Computed values

We ran MS2 on tetragonal MgPdZn<sub>2</sub> [P4/mmm] and found that its electronic DOS in a window of about ±0.2 eV centered on the Fermi energy is 0.291 states/eV per atom and its average v<sub>F</sub> is 10.90 10⁵ m/s.
We ran r²SCAN on monoclinic Zn<sub>2</sub>HfO<sub>4</sub> [C2/m] and found that its volume is 12.7 Å³ per atom.
We ran HSE on CaCuO2 [P4/mmm] (+1.6% biaxial strain in the (110) plane, other dimensions held) and found that its electronic DOS in a window of about ±0.2 eV centered on the Fermi energy is 0.141 states/eV per atom.
When rhombohedral Zr<sub>2</sub>Ir<sub>3</sub>Cd<sub>2</sub> [R-3m] is calculated with GGA-PBEsol (remark: without LO-TO splitting), the highest optical phonon frequency at Γ is 203 cm⁻¹.
When LaZnAl [C2/m] is calculated with r²SCAN, the density is 5.452 g cm⁻³, the average nearest-neighbor distance is 2.745 Å, the lattice parameter along the a axis is 11.38 Å, the b-axis lattice constant is 4.274 Å, the lattice parameter c is 5.823 Å and the β (conventional cell) is 95.96 deg.
When rhombohedral In<sub>2</sub>CoNiSb<sub>2</sub> [R3m] (+1% biaxial strain in the (10-10) plane) is calculated with r²SCAN (remark: without LO-TO splitting), the highest optical phonon frequency at Γ is 191 cm⁻¹.
When CsRbTe2 [Pmc21] (+2% biaxial strain in the (001) plane) is calculated with GGA-PBEsol, the minimum optical phonon frequency ω<sub>min</sub> at the Γ point (imaginary modes negative) is 22.07 cm⁻¹.
We ran PET-OMAD-S (machine-learned potential) on AuCu3-type YTl<sub>3</sub> [Pm-3m] and found that its volume is 25.5 Å³ per atom. In experiments on it, the volume is 25.71 Å³/atom (diffraction).
We ran HSE12s+SOC on Ir4In4AlB [C2/m] and found that its computed bandgap is 0.00 eV.
We ran HSE on orthorhombic ordered Ge<sub>0.75</sub>Si<sub>0.25</sub>O<sub>2</sub> [Pmmm] and found that its computed direct band gap is 4.415 eV.
We ran r2SCAN+D3(BJ)-ATM on Y2SiMoO8 [I-4] and found that its computed direct band gap is 2.808 eV.
We ran GGA-PBEsol on tetragonal B<sub>3</sub>As<sub>2</sub>Sb [I-4m2] (+4.5% shear strain between [001] and [110]) and found that its minimum optical phonon frequency ω<sub>min</sub> at the Γ point (imaginary modes negative) is 131.7 cm⁻¹, its directionally averaged lattice thermal conductivity κ<sub>L</sub> at room temperature is 267.6 W/m·K, its phonon thermal conductivity κ<sub>ph</sub> in the plane normal to c at room temperature is 319.5 W/m·K and its direction-averaged lattice contribution to the thermal conductivity at room temperature with every element isotopically pure is 318.9 W/m·K.
We ran LDA on trigonal ZrWSe<sub>3</sub>Te [P3m1] and found that its volume is 22.1 Å³ per atom.
When monoclinic Mo<sub>3</sub>S<sub>2</sub>SeTe<sub>3</sub> [Cm] is calculated with rVV10, the bulk modulus B<sub>0</sub> is 47 GPa.
When rhombohedral ordered Mg<sub>0.8</sub>Zn<sub>0.2</sub>S [R3m] is calculated with r2SCAN+D4, the directionally averaged hole effective mass (harmonic mean) is 0.679 m_e.
When KIn2 [Imma] is calculated with r²SCAN, the electronic DOS in a window of about ±0.2 eV centered on the Fermi energy is 0.566 states/eV per atom.
We ran r2SCAN+D3(BJ)-ATM on MgAl2HfO6 [R3] and found that its computed direct band gap is 5.858 eV.
When ZrNi2In3 [P6/mmm] is calculated with r2SCAN+rVV10, the electronic DOS in a window of about ±0.2 eV centered on the Fermi energy is 0.490 states/eV per atom.
We ran GGA-PBEsol on Y2NiZn [Fm-3m] and found that its Debye temperature from elastic constants is 294.4 K.
When monoclinic ordered Cs<sub>0.2</sub>K<sub>0.8</sub>F [C2/m] is calculated with PBEsol+D3(BJ), the electron band mass is 0.49 m_e.
We ran r2SCAN+rVV10 on trigonal SnZr<sub>3</sub>STe<sub>7</sub> [P3m1] (-1.2% biaxial strain in the (0001) plane) and found that its (0001) out-of-plane strain is 0.744 %.
We ran GGA-PBEsol on tetragonal RhCu<sub>7</sub> [P4/mmm] and found that its intrinsic resistivity at 300 K is 5.8 micro-ohm cm.
We ran r2SCAN+rVV10 on BN [P-6m2] (at 4.5 GPa) (remark: doubtful) and found that its κ<sub>L</sub> along the c axis at room temperature is 21.00 W/m·K. In experiments on BN (hexagonal (α-BN), P63/mmc) at ambient pressure, the thermal conductivity is 2.9 W/(m K) (along c).
When orthorhombic tantalum diantimonide [Immm] is calculated with r²SCAN, the volume is 24.5 Å³ per atom.